First-principles data

CuZrMoO6 (P42nm) by PBE+U => maximum spin magnetic moment on a single atom 0.676 Bohr magnetons
MnSnTa₂O₈ (C2/m), (100)-plane biaxial strain: +2.4% by r2SCAN meta-GGA => maximum spin magnetic moment on a single atom 4.428 Bohr magnetons
CrN (I4/mmm), (001)-plane biaxial strain: +1% by DFT-LDA => maximum spin magnetic moment on a single atom 2.078 Bohr magnetons; vs experiment: unstrained CrN (orthorhombic, Pnma): ordered moment = 2.4 μB (for Cr)
TiVSe₂Te₂, two-dimensional (2D) nanosheet by HSE06 hybrid DFT => maximum spin magnetic moment on a single atom 1.735 Bohr magnetons
MnIn2TiO6 (P-6m2), -1% uniaxial strain along [11-20] by revPBE => maximum spin magnetic moment on a single atom 3.496 Bohr magnetons
VS₂, two-dimensional (2D) nanosheet, uniaxial strain ε_yy = +3%, y in-plane and ⊥ shortest lattice vector by MS2 => maximum spin magnetic moment on a single atom 0.897 Bohr magnetons
Cd₂FeNi₃O₈ (R-3m) by PBE+U => maximum spin magnetic moment on a single atom 4.180 Bohr magnetons
o-LiMnO₂ by r2SCAN meta-GGA => maximum spin magnetic moment on a single atom 3.602 Bohr magnetons; vs experiment: ordered moment = 3.69 μB (for Mn, 11 K, neutron powder diffraction)
Cs₂K₂Co₂O₅ (P2₁/c) by r2SCAN meta-GGA => maximum spin magnetic moment on a single atom 2.770 Bohr magnetons
ZrVCl₆ (Fm-3m), keeping the ZrTaCl₆ lattice by DFT (PBE) => maximum spin magnetic moment on a single atom 2.621 Bohr magnetons
Li₂CoMn₃O₈ (R3m), (0001)-plane biaxial strain: -0.5% by DFT (PBEsol) => maximum spin magnetic moment on a single atom 2.362 Bohr magnetons, E(ε) − E(0) 0.528 meV atom⁻¹, average of the two in-plane principal stresses (tension taken as positive) -1.654 GPa
BaCrSi3O9 (P-6c2) by PBE+U => maximum spin magnetic moment on a single atom 2.070 Bohr magnetons
Be₅CoO₆ (Cm) by AM05 (remark: not the ground state) => maximum spin magnetic moment on a single atom 2.392 Bohr magnetons
ilmenite MnNiO₃ by PBE+U => maximum spin magnetic moment on a single atom 3.050 Bohr magnetons; vs experiment: ordered moment = 2.2 μB (for Mn, neutron diffraction)
MnSnO₄ (Cmmm) by LDA+U => maximum spin magnetic moment on a single atom 2.999 Bohr magnetons
YFeGeO₅ (P1) by PBE+U => maximum spin magnetic moment on a single atom 4.170 Bohr magnetons